Thermal expansion at 300 K: theory against experiment

orthorhombic PtSi (Pnma)
- calculated, DFT-PBEsol: 8.546 10⁻⁶/K
- lab: 14 10⁻⁶/K (298 K)

Zr2CSe MAX phase
- calculated, PBEsol, fully quasi-harmonic: 7 10⁻⁶/K
- calculated, PBEsol, quasi-harmonic to first order: 6.8 10⁻⁶/K
- lab: 9.36 10⁻⁶/K (polycrystal, in the basal plane, 295 to 873 K, high-temperature X-ray diffraction)
- lab: 8.94 10⁻⁶/K (polycrystal, along c, 295 to 873 K, high-temperature X-ray diffraction)

α-Co (P63/mmc)
- calculated, DFT (r2SCAN): 15.4 10⁻⁶/K
- lab: 12.5 10⁻⁶/K (hexagonal, 298 K)
- lab: 13 10⁻⁶/K (polycrystal, 293 to 373 K, powder-rolled high-purity strip)
- lab: 12.3 10⁻⁶/K (hexagonal, 293 K)

CrB-type NbB
- calculated, DFT (r2SCAN): 5 10⁻⁶/K
- calculated, PBEsol, fully quasi-harmonic: 5 10⁻⁶/K
- calculated, r2SCAN, quasi-harmonic to first order: 5 10⁻⁶/K
- calculated, PBEsol, quasi-harmonic to first order: 4.9 10⁻⁶/K
- lab: 12.9 10⁻⁶/K (δ, CrB type)

CuAlO2 (R-3m)
- calculated, PET-OMAD, quasi-harmonic to first order (on a structure that the potential relaxed and DFT didn't), by a learned potential: 7 10⁻⁶/K
- lab: 4.1 10⁻⁶/K (delafossite, along c)
- lab: 11 10⁻⁶/K (delafossite, along a)

AlTi4N3 (P63/mmc)
- calculated, fully quasi-harmonic phonons in HSE06 (with r2SCAN's k-mesh correction): 7.1 10⁻⁶/K
- calculated, r2SCAN, quasi-harmonic to first order: 7.1 10⁻⁶/K
- calculated, DFT (r2SCAN): 7.2 10⁻⁶/K
- calculated, first-order quasi-harmonic phonons in HSE06 (with r2SCAN's k-mesh correction): 6.9 10⁻⁶/K
- lab: 9.7 10⁻⁶/K (dilatometry)
- lab: 9.4 10⁻⁶/K (average over a and c axes, neutron diffraction)

rock-salt HoBi
- calculated, DFT-PBEsol: 11.7 10⁻⁶/K
- calculated, PBEsol, quasi-harmonic to first order: 11.1 10⁻⁶/K
- lab: 10.5 10⁻⁶/K (300 K)

low cristobalite (SiO2)
- calculated, DFT-PBEsol: 29.46 10⁻⁶/K
- lab: 12.5 10⁻⁶/K (α-cristobalite, 293 to 373 K)

perovskite CaMnO3 (Pnma)
- calculated, r2SCAN+U: 8.7 10⁻⁶/K
- calculated, PBEsol, quasi-harmonic to first order: 8.9 10⁻⁶/K
- calculated, DFT-PBEsol: 9.2 10⁻⁶/K
- calculated, r2SCAN+U, quasi-harmonic to first order: 8.4 10⁻⁶/K
- lab: 13.6 10⁻⁶/K (orthorhombic perovskite, powder, 298 to 973 K, in air, average from cube root of cell volume, high-temperature XRD)

LaLuO3 (Pnma)
- calculated, DFT (r2SCAN): 7.4 10⁻⁶/K
- lab: 4.1 10⁻⁶/K (perovskite, 298 to 1273 K, average over range)

B2 CsCl
- calculated, DFT (LDA): 36.34 10⁻⁶/K
- calculated, PET-OMAD-S (machine-learned potential): 51.7 10⁻⁶/K
- calculated, DFT-PBEsol: 49.39 10⁻⁶/K
- calculated, PBEsol, quasi-harmonic to first order: 52 10⁻⁶/K
- lab: 50 10⁻⁶/K (298 K)
- lab: 49.5 10⁻⁶/K (B2, 303 to 348 K)

MnP-type PdSi (Pnma)
- calculated, DFT-PBEsol: 8.828 10⁻⁶/K
- calculated, r2SCAN, quasi-harmonic to first order: 10.2 10⁻⁶/K
- calculated, DFT (r2SCAN): 10 10⁻⁶/K
- calculated, PET-OMAD-S (machine-learned potential): 10.69 10⁻⁶/K
- lab: 16 10⁻⁶/K

naumannite (Ag2Se)
- calculated, DFT-PBEsol: 18.67 10⁻⁶/K
- calculated, PET-OMAD-S (machine-learned potential): 23.59 10⁻⁶/K
- calculated, DFT (r2SCAN): 17.36 10⁻⁶/K
- lab: 35.4 10⁻⁶/K (α, orthorhombic, 298 K)

zinc-blende GaP
- calculated, DFT (r2SCAN): 5.2 10⁻⁶/K
- calculated, PET-OMAD-S (machine-learned potential): 4.852 10⁻⁶/K
- calculated, PBEsol, quasi-harmonic to first order: 5.1 10⁻⁶/K
- calculated, DFT-PBEsol: 4.907 10⁻⁶/K
- calculated, a learned potential, quasi-harmonic to first order, on a structure that the potential relaxed and DFT didn't: 4.6 10⁻⁶/K
- calculated, fully quasi-harmonic phonons in HSE06 (with r2SCAN's k-mesh correction): 5 10⁻⁶/K
- calculated, DFT (LDA): 4.679 10⁻⁶/K
- calculated, first-order quasi-harmonic phonons in HSE06 (with r2SCAN's k-mesh correction): 4.9 10⁻⁶/K
- lab: 5.3 10⁻⁶/K (cubic)
- lab: 4.65 10⁻⁶/K (cubic)
- lab: 4.89 10⁻⁶/K (300 K, handbook value)
- lab: 4.7 10⁻⁶/K (sphalerite)

bromargyrite (AgBr)
- calculated, DFT (LDA): 22.59 10⁻⁶/K
- calculated, PET-OMAD-S (machine-learned potential): 27.19 10⁻⁶/K
- calculated, DFT-PBEsol: 28.16 10⁻⁶/K
- calculated, DFT (r2SCAN): 29.89 10⁻⁶/K
- lab: 35 10⁻⁶/K (cubic, 350 K)

SmVO4 (I41/amd)
- calculated, a learned potential, quasi-harmonic to first order, on a structure that the potential relaxed and DFT didn't: 3 10⁻⁶/K
- lab: 5.77 10⁻⁶/K (303 to 1173 K, high-temperature powder XRD)